Relaxed structures from a DFT study of Ir on Pb's site in PbSe (Fm-3m)

They can include metastable forms and reference structures, such as a clean host or a free molecule. Learned potentials proposed many of the starting structures, and made any amorphous part.

A periodic cell (IrPb26Se27, charge -1), relaxed in r2SCAN+rVV10 with forces of up to 0.13 eV/Å left:
54
Lattice="9.2109 0 -9.2109 0 9.2109 -9.2109 9.2109 9.2109 0" pbc="T T T"
Ir 17.079 17.213 -17.819
Se 9.166 9.1 -16.025
Pb 18.233 15.392 -15.455
Pb 15.453 18.215 -15.44
Pb 15.288 12.204 -15.299
Se 12.313 12.275 -15.291
Se 15.288 15.217 -15.111
Pb 12.224 6.158 -12.33
Se 9.276 12.324 -12.252
Pb 12.232 12.257 -12.305
Se 9.284 6.167 -12.216
Pb 3.054 9.217 -12.246
Se 6.196 9.202 -12.188
Pb 9.22 9.219 -12.246
Se 12.354 9.236 -12.234
Se 15.42 12.273 -12.184
Pb 15.301 15.317 -12.234
Se 12.342 15.374 -12.193
Se 9.294 9.343 -9.39
Pb 9.222 12.347 -9.256
Pb 12.197 3.043 -9.233
Pb 6.177 3.214 -9.197
Se 9.292 3.236 -9.194
Pb 9.203 6.161 -9.24
Pb 3.103 6.278 -9.207
Se 3.187 9.298 -9.16
Pb 6.128 9.275 -9.199
Pb 12.287 9.276 -9.184
Se 15.309 9.543 -9.202
Se 12.381 12.389 -9.152
Se 9.443 15.41 -9.155
Se 12.437 6.22 -9.119
Se 6.276 6.317 -9.067
Se 6.257 12.475 -9.098
Pb 9.146 2.994 -6.3
Pb 3.063 9.165 -6.18
Pb 12.23 12.244 -6.188
Se 6.189 3.062 -6.061
Se 9.258 6.019 -6.059
Se 3.127 6.118 -6.058
Pb 6.089 6.1 -6.094
Pb 12.207 6.123 -6.114
Pb 9.228 9.196 -6.097
Se 12.231 9.2 -6.091
Se 9.248 12.233 -6.104
Se 6.055 9.189 -6.04
Se 9.259 9.227 -3.167
Pb 6.134 3.014 -3.13
Pb 9.182 6.175 -3.08
Pb 9.183 12.238 -3.106
Se 3.143 3.097 -3.006
Se 6.203 6.112 -2.985
Pb 6.214 9.168 -3.019
Pb 6.038 6.065 -0.051

A periodic cell (IrPb26Se27, charge -3), relaxed in r2SCAN+rVV10 with forces of up to 0.10 eV/Å left:
54
Lattice="9.2109 0 -9.2109 0 9.2109 -9.2109 9.2109 9.2109 0" pbc="T T T"
Se 12.234 12.267 -15.419
Se 15.318 15.34 -15.369
Pb 9.252 6.233 -15.34
Se 9.167 9.251 -15.262
Pb 9.239 12.269 -15.332
Se 12.41 15.195 -12.48
Se 12.341 9.167 -12.377
Se 9.229 6.087 -12.323
Se 6.185 9.208 -12.307
Pb 9.209 9.221 -12.287
Se 9.226 12.243 -12.283
Pb 12.333 12.204 -12.273
Se 15.361 12.276 -12.304
Pb 9.284 3.059 -12.156
Pb 6.243 6.142 -12.247
Pb 6.204 12.275 -12.217
Pb 9.406 15.489 -12.101
Pb 12.131 18.223 -12.142
Ir 10.221 17.325 -10.051
Se 12.279 6.126 -9.307
Se 12.211 12.264 -9.281
Pb 12.187 15.499 -9.294
Pb 6.195 3.081 -9.175
Se 9.147 3.149 -9.193
Pb 12.226 3.101 -9.233
Pb 9.203 6.137 -9.165
Se 6.197 6.158 -9.234
Pb 15.343 6.247 -9.198
Pb 6.124 9.24 -9.225
Pb 12.283 9.242 -9.22
Se 3.011 9.334 -9.192
Se 15.238 9.264 -9.217
Se 6.063 12.337 -9.227
Pb 9.237 12.317 -9.169
Se 9.073 9.317 -9.079
Se 9.038 15.369 -9.118
Pb 6.173 0.025 -6.153
Se 6.089 3.09 -6.153
Se 3.034 6.11 -6.208
Se 9.173 6.146 -6.176
Pb 12.322 6.129 -6.199
Pb 3.011 9.177 -6.19
Se 12.262 9.2 -6.225
Pb 6.185 6.185 -6.118
Se 6.083 9.226 -6.137
Pb 9.237 9.237 -6.075
Pb 6.178 12.282 -6.121
Se 9.164 12.325 -6.127
Pb 12.285 12.26 -6.146
Se 3.08 3.023 -3.143
Pb 3.138 6.109 -3.096
Se 6.155 6.12 -3.099
Pb 6.189 9.198 -3.013
Se 9.165 9.255 -2.929

A periodic cell (IrPb63Se64, charge +2, atomic moments summing to 0.7 μB), relaxed in r2SCAN+rVV10:
128
Lattice="-12.2813 0 12.2813 0 12.2813 12.2813 -12.2813 12.2813 0" pbc="T T T"
Pb -3.04 3.038 0.007
Pb -6.137 6.143 0.004
Se -12.276 12.28 2.566
Pb -12.282 9.245 3.05
Pb -15.313 12.283 3.038
Pb -9.242 12.282 3.041
Pb -12.282 15.316 3.046
Pb -6.134 3.079 3.08
Se -3.062 3.07 3.062
Se -6.138 6.141 3.073
Pb -3.075 6.142 3.083
Pb -9.196 6.151 3.086
Se -9.209 9.214 3.072
Pb -6.143 9.204 3.083
Pb -9.201 3.078 6.147
Se -6.139 3.071 6.142
Pb -3.076 3.08 6.136
Pb -12.277 6.142 6.145
Se -9.208 6.141 6.144
Pb -6.137 6.144 6.144
Se -3.065 6.142 6.144
Se -12.274 9.23 6.123
Pb -9.199 9.204 6.139
Se -6.136 9.215 6.144
Pb -18.419 12.283 6.143
Se -15.329 12.283 6.13
Se -9.224 12.282 6.133
Pb -6.139 12.283 6.143
Se -12.278 15.335 6.122
Pb -12.277 18.423 6.146
Pb -3.072 9.206 6.151
Pb -12.271 12.281 6.246
Pb -9.244 0.002 9.248
Pb -12.275 3.037 9.241
Se -9.218 3.071 9.219
Pb -6.145 3.08 9.204
Se -12.278 6.125 9.23
Pb -9.2 6.143 9.206
Se -6.137 6.142 9.216
Pb -3.079 6.156 9.202
Se -15.345 9.214 9.218
Pb -12.277 9.183 9.176
Se -9.217 9.216 9.225
Pb -6.13 9.206 9.208
Se -3.065 9.222 9.217
Se -18.432 12.283 9.233
Pb -15.385 12.285 9.177
Se -12.282 12.283 9.196
Pb -9.18 12.283 9.184
Se -6.129 12.284 9.228
Se -9.219 15.349 9.224
Se -15.349 15.357 9.214
Pb -12.279 15.386 9.17
Se -12.277 18.441 9.23
Ir -12.282 0.005 12.279
Se -12.277 2.566 12.285
Se -15.332 6.123 12.284
Se -9.223 6.124 12.284
Pb -12.279 6.238 12.285
Pb -21.514 9.244 12.279
Se -18.441 9.23 12.287
Pb -15.386 9.183 12.285
Se -12.278 9.198 12.285
Pb -9.165 9.181 12.286
Se -6.115 9.23 12.283
Pb -3.039 9.247 12.288
Se -21.998 12.28 12.287
Pb -18.319 12.282 12.291
Se -15.368 12.283 12.281
Pb -12.278 12.28 12.288
Se -9.189 12.283 12.284
Pb -6.243 12.283 12.276
Se -2.566 12.28 12.285
Pb -21.517 15.317 12.279
Se -18.443 15.335 12.284
Se -6.116 15.335 12.28
Pb -15.393 15.386 12.283
Se -12.281 15.365 12.282
Pb -9.171 15.382 12.284
Pb -12.278 18.326 12.286
Pb -18.418 18.424 12.285
Se -15.333 18.443 12.285
Se -9.224 18.443 12.284
Se -12.278 22.007 12.285
Se -12.279 6.126 15.34
Se -15.337 9.216 15.344
Se -18.429 12.282 15.338
Se -6.128 12.282 15.333
Se -15.339 15.348 15.342
Se -12.279 18.441 15.34
Se -15.338 21.495 15.347
Pb -12.276 9.182 15.398
Se -9.208 9.209 15.354
Pb -15.377 12.282 15.383
Se -12.279 12.283 15.374
Pb -9.175 12.281 15.388
Se -21.492 15.344 15.351
Pb -18.426 15.36 15.361
Pb -12.278 15.381 15.393
Se -9.211 15.351 15.35
Pb -21.476 18.41 15.369
Se -18.419 18.423 15.353
Pb -15.356 18.423 15.364
Pb -18.41 21.485 15.364
Pb -12.287 12.282 18.321
Se -12.279 9.23 18.445
Se -15.334 12.284 18.433
Se -9.23 12.282 18.435
Se -12.282 15.334 18.445
Pb -21.484 15.36 18.418
Se -18.42 15.351 18.423
Pb -15.358 15.362 18.429
Se -21.49 18.423 18.425
Pb -18.419 18.421 18.425
Se -15.347 18.425 18.425
Pb -21.48 21.485 18.433
Se -18.417 21.494 18.426
Pb -15.353 21.488 18.421
Pb -12.274 9.248 21.523
Pb -15.314 12.284 21.529
Pb -18.414 15.362 21.485
Se -15.35 15.351 21.494
Pb -21.481 18.423 21.487
Se -18.419 18.425 21.496
Pb -15.359 18.414 21.483
Se -21.496 21.496 21.505
Pb -18.422 21.488 21.489
Se -12.277 12.279 21.992

A periodic cell (IrPb63Se64, charge -1), relaxed in r2SCAN+rVV10:
128
Lattice="-12.2813 0 12.2813 0 12.2813 12.2813 -12.2813 12.2813 0" pbc="T T T"
Pb -12.244 9.321 3.015
Se -9.22 9.258 3.042
Pb -6.133 3.092 3.098
Se -3.064 3.094 3.099
Pb -9.21 6.176 3.07
Se -6.136 6.163 3.081
Pb -15.312 12.303 3.07
Pb -12.266 15.33 3.066
Se -12.274 12.307 3.161
Pb -9.272 12.309 3.235
Pb -12.261 6.127 6.147
Se -9.2 6.136 6.146
Pb -6.127 6.144 6.15
Pb -15.325 9.219 6.141
Se -12.273 9.213 6.106
Pb -9.197 9.204 6.131
Se -6.128 9.215 6.135
Pb -12.287 12.281 6.1
Pb -12.267 18.399 6.13
Pb -9.208 3.05 6.194
Se -6.132 3.075 6.169
Se -3.058 6.148 6.158
Pb -18.418 12.28 6.164
Se -15.354 12.291 6.171
Se -9.193 12.287 6.234
Pb -15.342 15.354 6.17
Se -12.275 15.367 6.172
Pb -9.194 15.359 6.182
Pb -15.322 6.127 9.231
Se -12.268 6.091 9.231
Pb -9.203 6.111 9.219
Se -6.128 6.132 9.224
Pb -18.381 9.193 9.2
Se -15.317 9.208 9.213
Pb -12.254 9.197 9.214
Se -9.205 9.182 9.195
Pb -6.135 9.201 9.208
Se -3.069 9.198 9.204
Pb -15.352 12.276 9.233
Se -6.104 12.273 9.247
Pb -12.27 15.325 9.226
Se -9.197 15.323 9.243
Pb -6.112 15.332 9.24
Se -15.349 15.35 9.235
Pb -15.343 18.413 9.24
Se -12.266 18.392 9.227
Pb -9.184 18.372 9.216
Pb -12.265 21.439 9.174
Pb -12.242 2.996 9.342
Se -9.216 3.03 9.277
Se -18.394 12.268 9.257
Se -12.258 12.269 9.295
Pb -9.199 12.263 9.28
Pb -3.068 12.257 9.336
Pb -18.43 15.323 9.255
Ir -23.221 11.575 11.649
Se -12.308 21.874 12.164
Pb -15.299 3.057 12.315
Se -12.269 3.153 12.316
Pb -9.261 3.22 12.332
Pb -12.281 6.092 12.294
Pb -18.403 6.154 12.292
Se -15.351 6.156 12.299
Se -9.203 6.211 12.297
Se -18.404 9.244 12.266
Pb -15.334 9.225 12.289
Se -6.12 9.234 12.276
Se -12.261 9.277 12.279
Pb -9.192 9.265 12.278
Pb -3.059 9.328 12.269
Pb -18.29 12.281 12.288
Se -15.296 12.309 12.321
Pb -12.231 12.269 12.27
Se -9.217 12.291 12.322
Pb -6.073 12.306 12.312
Se -3.128 12.31 12.326
Se -18.418 15.391 12.305
Pb -15.35 15.397 12.317
Pb -9.176 15.366 12.319
Se -6.114 15.387 12.31
Se -12.27 15.48 12.31
Pb -18.383 18.44 12.293
Pb -12.238 18.404 12.27
Se -9.21 18.384 12.281
Se -15.337 18.461 12.296
Se -21.307 12.553 12.563
Pb -18.432 9.248 15.334
Pb -12.274 9.211 15.338
Se -9.203 9.238 15.325
Pb -18.397 21.51 15.347
Pb -15.345 6.162 15.367
Se -12.276 6.161 15.375
Se -15.353 9.23 15.355
Se -18.416 12.301 15.402
Pb -15.361 12.306 15.405
Pb -9.184 12.308 15.392
Se -6.119 12.304 15.396
Se -21.488 15.395 15.402
Pb -18.411 15.355 15.364
Se -15.345 15.38 15.387
Pb -12.268 15.396 15.409
Se -9.203 15.386 15.394
Pb -21.478 18.45 15.378
Se -18.409 18.439 15.364
Pb -15.327 18.447 15.354
Se -12.269 18.464 15.366
Se -15.338 21.517 15.357
Se -12.265 12.305 15.509
Pb -15.346 9.228 18.423
Se -12.268 9.216 18.403
Pb -18.387 12.28 18.447
Pb -12.242 12.264 18.422
Se -9.205 12.269 18.402
Se -18.407 15.358 18.446
Se -21.478 18.414 18.428
Pb -18.395 18.421 18.426
Se -15.335 18.43 18.437
Pb -21.457 21.485 18.388
Se -18.399 21.497 18.412
Se -15.335 12.287 18.472
Pb -15.322 15.343 18.459
Se -12.268 15.357 18.472
Se -21.424 21.392 21.402
Se -15.336 15.353 21.526
Se -18.401 18.409 21.505
Pb -21.588 24.402 21.612
Se -12.299 12.141 21.957
Pb -21.56 21.562 24.438

A periodic cell (IrPb63Se64, charge -3), relaxed in r2SCAN+rVV10:
128
Lattice="-12.2813 0 12.2813 0 12.2813 12.2813 -12.2813 12.2813 0" pbc="T T T"
Pb -6.132 6.148 0.017
Se -3.054 3.058 3.068
Se -6.149 6.132 3.09
Pb -3.067 6.096 3.074
Se -9.217 9.229 3.07
Pb -6.181 9.219 3.072
Se -12.192 12.371 3.197
Se -6.141 3.065 6.142
Se -9.214 6.145 6.139
Pb -6.149 6.132 6.146
Pb -0.01 6.14 6.145
Pb -9.283 9.229 6.102
Pb -3.091 9.189 6.147
Pb -18.391 12.273 6.119
Pb -12.297 12.267 6.13
Pb -15.347 15.28 6.107
Pb -9.229 15.341 6.135
Se -3.076 6.112 6.164
Pb -15.367 9.196 6.185
Se -12.307 9.212 6.167
Se -6.165 9.203 6.167
Se -15.348 12.253 6.174
Se -9.195 12.284 6.159
Pb -6.144 12.274 6.151
Se -12.284 15.363 6.155
Se -9.212 3.073 9.213
Pb -6.15 3.06 9.21
Pb -15.347 6.126 9.238
Se -12.277 6.128 9.207
Pb -9.228 6.144 9.208
Se -6.141 6.141 9.229
Pb -18.438 9.219 9.232
Pb -12.309 9.216 9.183
Se -9.224 9.211 9.201
Pb -6.177 9.222 9.219
Se -3.102 9.175 9.215
Se -18.431 12.286 9.208
Pb -15.352 12.254 9.191
Pb -9.23 12.286 9.217
Se -6.141 12.283 9.209
Se -15.358 15.333 9.204
Pb -12.289 15.337 9.215
Pb -6.138 15.337 9.228
Se -9.207 15.36 9.21
Pb -15.346 18.386 9.22
Se -12.28 18.42 9.212
Pb -9.228 18.438 9.222
Se -15.37 9.19 9.273
Se -12.273 12.287 9.258
Se -3.131 12.492 12.149
Se -12.071 21.432 12.146
Pb -9.264 3.033 12.276
Pb -15.261 3.135 12.301
Se -12.267 3.108 12.29
Pb -12.278 6.084 12.28
Se -9.177 6.14 12.283
Se -15.332 6.192 12.306
Se -18.367 9.225 12.305
Pb -15.33 9.232 12.309
Se -12.303 9.219 12.303
Pb -9.274 9.234 12.279
Pb -21.432 9.314 12.296
Se -6.289 9.272 12.311
Se -21.457 12.305 12.288
Pb -18.477 12.29 12.286
Se -15.337 12.256 12.3
Pb -12.308 12.258 12.301
Se -9.229 12.307 12.293
Pb -6.183 12.275 12.306
Pb -15.336 15.285 12.287
Se -12.259 15.344 12.292
Se -18.422 15.389 12.284
Pb -9.204 15.367 12.282
Se -6.127 15.382 12.285
Se -15.287 18.261 12.308
Pb -18.426 18.421 12.295
Pb -12.287 18.385 12.3
Se -9.182 18.435 12.283
Pb -15.521 21.312 12.309
Ir -13.69 23.154 12.694
Pb -12.531 21.752 15.029
Pb -15.086 24.305 15.034
Pb -12.294 3.074 15.298
Pb -9.225 6.148 15.348
Pb -12.322 9.234 15.337
Pb -15.33 12.241 15.344
Pb -21.49 12.278 15.303
Pb -6.112 15.315 15.337
Pb -12.283 15.36 15.347
Se -12.296 18.407 15.348
Pb -9.252 18.462 15.332
Se -12.28 6.139 15.361
Se -15.361 9.194 15.394
Se -9.25 9.214 15.365
Pb -6.22 9.224 15.379
Se -18.42 12.281 15.369
Se -12.282 12.273 15.362
Pb -9.202 12.29 15.35
Se -6.152 12.266 15.354
Pb -18.424 15.338 15.353
Se -15.352 15.313 15.366
Se -21.481 15.367 15.355
Se -9.198 15.368 15.356
Pb -15.338 18.342 15.38
Se -18.433 18.408 15.364
Se -15.488 21.352 15.522
Se -12.293 9.202 18.411
Pb -9.248 9.224 18.428
Se -15.358 12.264 18.412
Se -9.199 12.287 18.441
Pb -15.346 15.312 18.434
Pb -9.226 15.346 18.409
Se -18.428 15.352 18.432
Se -12.279 15.36 18.438
Se -21.492 18.421 18.428
Pb -18.43 18.417 18.436
Pb -12.291 18.453 18.395
Pb -12.283 12.281 18.482
Se -15.355 18.386 18.458
Se -18.452 21.488 18.459
Pb -12.337 9.276 21.483
Pb -15.291 12.225 21.484
Se -12.276 12.283 21.483
Pb -9.274 12.277 21.538
Se -15.357 15.344 21.487
Pb -12.298 15.296 21.537
Se -18.422 18.421 21.504
Se -21.498 21.494 21.485

A periodic cell (IrPb63Se64, charge -2, atomic moments summing to 0.8 μB), relaxed in r2SCAN+rVV10:
128
Lattice="-12.2813 0 12.2813 0 12.2813 12.2813 -12.2813 12.2813 0" pbc="T T T"
Pb -3.018 3.045 0.032
Pb -12.258 9.305 3.035
Pb -6.141 3.081 3.09
Se -3.072 3.091 3.103
Pb -9.218 6.17 3.056
Se -6.139 6.158 3.081
Se -9.223 9.242 3.053
Pb -15.313 12.3 3.056
Pb -12.274 15.324 3.058
Se -12.294 12.308 3.155
Pb -9.281 12.29 3.163
Se -9.201 6.13 6.142
Pb -15.324 9.223 6.149
Se -12.272 9.211 6.13
Pb -9.201 9.209 6.13
Se -6.125 9.211 6.135
Pb -12.285 12.286 6.108
Pb -9.213 3.04 6.188
Se -6.135 3.072 6.166
Pb -12.261 6.137 6.158
Pb -6.132 6.144 6.156
Se -3.06 6.148 6.161
Pb -18.43 12.276 6.17
Se -15.36 12.291 6.169
Se -9.202 12.281 6.206
Pb -6.128 12.275 6.165
Pb -9.204 15.339 6.17
Pb -15.341 15.351 6.174
Se -12.279 15.37 6.173
Pb -12.264 18.42 6.157
Pb -15.322 6.13 9.241
Se -12.268 6.117 9.232
Pb -9.202 6.108 9.223
Se -6.125 6.13 9.221
Pb -18.372 9.195 9.209
Se -15.319 9.21 9.221
Pb -12.249 9.215 9.235
Se -9.2 9.181 9.193
Pb -6.12 9.209 9.219
Se -3.064 9.207 9.219
Se -18.39 12.265 9.25
Pb -15.351 12.282 9.238
Se -6.133 12.272 9.237
Pb -12.27 15.345 9.246
Se -9.199 15.32 9.234
Pb -6.122 15.328 9.243
Se -15.351 15.36 9.236
Pb -15.329 18.432 9.243
Se -12.259 18.411 9.235
Pb -9.184 18.37 9.215
Pb -12.253 3.01 9.334
Se -9.215 3.044 9.257
Se -12.272 12.282 9.293
Pb -9.211 12.257 9.263
Pb -3.058 12.264 9.32
Pb -18.435 15.324 9.252
Se -12.353 21.716 12.247
Se -12.283 3.147 12.321
Pb -9.275 3.156 12.31
Pb -12.283 6.092 12.304
Pb -18.424 6.159 12.29
Se -15.36 6.153 12.305
Se -9.207 6.198 12.291
Se -18.395 9.24 12.268
Pb -15.345 9.229 12.299
Se -6.142 9.227 12.279
Se -12.271 9.268 12.294
Pb -9.208 9.253 12.273
Pb -3.06 9.308 12.28
Pb -18.345 12.277 12.288
Se -15.329 12.306 12.319
Pb -12.247 12.289 12.299
Se -9.229 12.282 12.303
Pb -6.079 12.301 12.309
Se -3.127 12.304 12.322
Se -18.424 15.386 12.305
Pb -15.35 15.388 12.315
Pb -9.199 15.366 12.311
Se -6.125 15.384 12.308
Se -12.28 15.455 12.315
Pb -18.405 18.439 12.289
Se -9.217 18.359 12.277
Se -15.347 18.452 12.302
Pb -12.253 18.461 12.283
Se -21.369 12.5 12.501
Pb -18.439 9.246 15.333
Se -9.206 9.225 15.323
Pb -6.127 9.23 15.345
Pb -15.343 6.161 15.366
Se -12.281 6.159 15.382
Pb -9.208 6.156 15.36
Se -15.356 9.225 15.37
Pb -12.277 9.228 15.369
Se -18.428 12.299 15.394
Pb -15.358 12.3 15.402
Pb -9.205 12.3 15.387
Se -6.133 12.3 15.39
Pb -18.424 15.347 15.362
Se -21.489 15.384 15.394
Se -15.353 15.376 15.388
Pb -12.275 15.381 15.401
Se -9.206 15.378 15.389
Se -18.415 18.436 15.365
Pb -15.331 18.445 15.36
Se -12.278 18.458 15.371
Se -15.347 21.509 15.369
Se -12.284 12.306 15.483
Pb -15.328 9.23 18.448
Se -12.26 9.217 18.426
Se -9.214 12.264 18.378
Se -18.411 15.356 18.444
Se -21.48 18.405 18.419
Pb -18.404 18.419 18.432
Se -15.34 18.428 18.441
Pb -21.463 21.48 18.388
Se -18.396 21.493 18.411
Se -15.35 12.288 18.469
Pb -12.256 12.265 18.488
Pb -15.328 15.341 18.46
Se -12.273 15.359 18.474
Se -21.397 21.374 21.381
Se -15.343 15.36 21.522
Se -18.396 18.404 21.504
Pb -24.471 21.532 21.556
Pb -21.603 24.408 21.625
Se -12.341 12.227 21.772
Ir -23.284 23.756 23.812
Pb -21.587 21.583 24.442

A periodic cell (IrPb63Se64, atomic moments summing to 0.8 μB), relaxed in r2SCAN+rVV10:
128
Lattice="-12.2813 0 12.2813 0 12.2813 12.2813 -12.2813 12.2813 0" pbc="T T T"
Se -9.221 9.261 3.03
Pb -6.13 3.092 3.099
Se -3.067 3.097 3.094
Pb -9.213 6.182 3.073
Se -6.141 6.169 3.082
Pb -12.258 9.318 3.084
Pb -15.312 12.311 3.063
Se -12.282 12.312 3.161
Pb -9.27 12.314 3.21
Pb -12.269 6.134 6.138
Se -9.204 6.145 6.146
Pb -15.334 9.223 6.147
Se -12.271 9.223 6.12
Pb -9.192 9.21 6.127
Se -6.131 9.223 6.135
Pb -12.287 12.295 6.096
Pb -9.21 3.064 6.19
Se -6.141 3.081 6.166
Pb -6.126 6.145 6.151
Se -3.064 6.159 6.157
Pb -18.401 12.291 6.151
Se -15.361 12.297 6.169
Se -9.203 12.289 6.214
Pb -15.348 15.366 6.167
Se -12.28 15.374 6.16
Pb -9.198 15.363 6.175
Pb -15.334 6.143 9.227
Se -12.269 6.117 9.227
Pb -9.191 6.121 9.215
Se -6.13 6.142 9.222
Pb -18.355 9.194 9.198
Se -15.313 9.216 9.211
Pb -12.256 9.218 9.22
Se -9.199 9.198 9.194
Pb -6.119 9.205 9.21
Se -3.053 9.22 9.216
Se -18.395 12.272 9.249
Pb -15.342 12.291 9.231
Se -6.12 12.284 9.242
Pb -18.428 15.344 9.248
Pb -12.277 15.333 9.215
Se -9.203 15.324 9.237
Se -15.35 15.361 9.236
Pb -6.12 15.353 9.236
Pb -15.344 18.434 9.236
Se -12.264 18.408 9.222
Pb -9.178 18.364 9.206
Se -9.219 3.034 9.26
Pb -12.255 3.082 9.329
Se -12.263 12.281 9.308
Pb -9.205 12.274 9.262
Pb -3.102 12.284 9.33
Se -12.302 21.819 12.218
Pb -15.297 3.055 12.314
Se -12.274 3.163 12.312
Pb -9.264 3.201 12.324
Pb -18.394 6.147 12.294
Pb -12.28 6.091 12.298
Se -15.353 6.165 12.296
Se -9.21 6.204 12.291
Se -18.401 9.247 12.264
Pb -15.332 9.227 12.293
Se -6.126 9.239 12.281
Se -12.263 9.297 12.28
Pb -9.197 9.253 12.281
Pb -3.099 9.326 12.288
Pb -18.32 12.285 12.292
Se -15.363 12.318 12.318
Pb -12.254 12.281 12.283
Se -9.251 12.315 12.325
Pb -6.065 12.313 12.32
Se -3.134 12.316 12.324
Se -18.429 15.383 12.302
Pb -15.363 15.4 12.314
Pb -9.181 15.371 12.315
Se -6.131 15.39 12.305
Se -12.277 15.487 12.305
Pb -18.391 18.435 12.295
Pb -12.251 18.388 12.271
Se -9.219 18.438 12.273
Se -15.343 18.466 12.295
Se -21.475 12.47 12.473
Pb -18.428 9.247 15.342
Pb -12.274 9.21 15.339
Se -9.204 9.238 15.324
Pb -24.555 15.329 15.334
Pb -15.347 6.161 15.371
Se -12.279 6.163 15.367
Se -15.353 9.236 15.357
Se -18.429 12.305 15.388
Pb -15.37 12.31 15.405
Pb -9.185 12.307 15.384
Se -6.131 12.305 15.395
Se -21.494 15.39 15.389
Pb -18.414 15.363 15.369
Se -15.353 15.383 15.378
Pb -12.276 15.401 15.405
Se -9.207 15.384 15.385
Pb -21.479 18.446 15.372
Se -18.416 18.448 15.363
Pb -15.334 18.45 15.358
Se -12.277 18.464 15.358
Pb -18.402 21.513 15.357
Se -15.346 21.526 15.356
Se -12.276 12.309 15.501
Pb -15.34 9.234 18.436
Se -12.262 9.22 18.408
Pb -9.177 9.199 18.373
Pb -18.396 12.292 18.439
Pb -12.257 12.268 18.399
Se -9.215 12.27 18.447
Se -18.415 15.365 18.444
Pb -24.555 18.399 18.402
Se -21.486 18.423 18.423
Pb -18.4 18.423 18.426
Se -15.344 18.437 18.435
Se -18.406 21.506 18.412
Se -15.348 12.296 18.471
Pb -15.332 15.353 18.454
Se -12.274 15.364 18.462
Pb -24.506 21.426 21.431
Se -21.422 21.41 21.407
Se -15.342 15.361 21.522
Se -18.404 18.42 21.502
Pb -21.5 24.43 21.54
Se -12.29 12.214 21.869
Ir -23.475 23.841 23.885
Pb -21.484 21.516 24.446

A periodic cell (IrPb26Se27, charge +1), relaxed in r2SCAN+rVV10:
54
Lattice="9.2109 0 -9.2109 0 9.2109 -9.2109 9.2109 9.2109 0" pbc="T T T"
Pb 12.304 12.259 -18.373
Se 9.211 9.178 -15.882
Se 12.251 12.255 -15.399
Se 15.34 15.333 -15.442
Pb 6.204 9.194 -15.348
Pb 9.281 12.261 -15.348
Pb 12.357 15.34 -15.302
Se 15.296 12.219 -12.352
Pb 6.187 6.117 -12.257
Se 9.152 6.117 -12.298
Se 6.088 9.164 -12.344
Se 12.187 9.175 -12.296
Se 9.155 12.197 -12.315
Pb 6.183 12.255 -12.256
Se 12.207 15.334 -12.311
Pb 9.249 3.036 -12.179
Pb 3.094 9.196 -12.241
Pb 9.254 9.215 -12.247
Pb 12.334 12.277 -12.242
Pb 9.252 15.351 -12.22
Se 9.183 2.492 -9.255
Se 6.142 6.112 -9.284
Se 15.802 9.149 -9.283
Se 6.122 12.19 -9.281
Se 9.175 15.782 -9.264
Pb 6.26 3.033 -9.194
Pb 3.127 6.161 -9.165
Se 12.221 6.15 -9.249
Pb 9.282 6.285 -9.158
Se 2.558 9.178 -9.233
Pb 6.197 9.213 -9.19
Se 9.238 9.241 -9.204
Pb 12.366 9.222 -9.199
Se 12.196 12.238 -9.246
Pb 9.281 12.511 -9.155
Pb 6.222 15.347 -9.191
Se 6.127 3.01 -6.231
Se 3.037 6.131 -6.191
Se 9.191 6.151 -6.217
Se 6.149 9.175 -6.247
Se 12.235 9.192 -6.208
Se 9.193 12.24 -6.239
Pb 3.143 3.073 -6.09
Pb 6.201 6.117 -6.112
Pb 0.067 6.165 -6.1
Pb 3.103 9.207 -6.133
Pb 9.243 9.226 -6.073
Pb 6.201 12.277 -6.109
Se 2.993 3.011 -3.102
Se 6.085 6.104 -3.14
Pb 6.171 9.184 -3.06
Pb 3.117 6.116 -3.031
Se 9.152 9.155 -2.64
Ir 9.194 9.174 -0.035
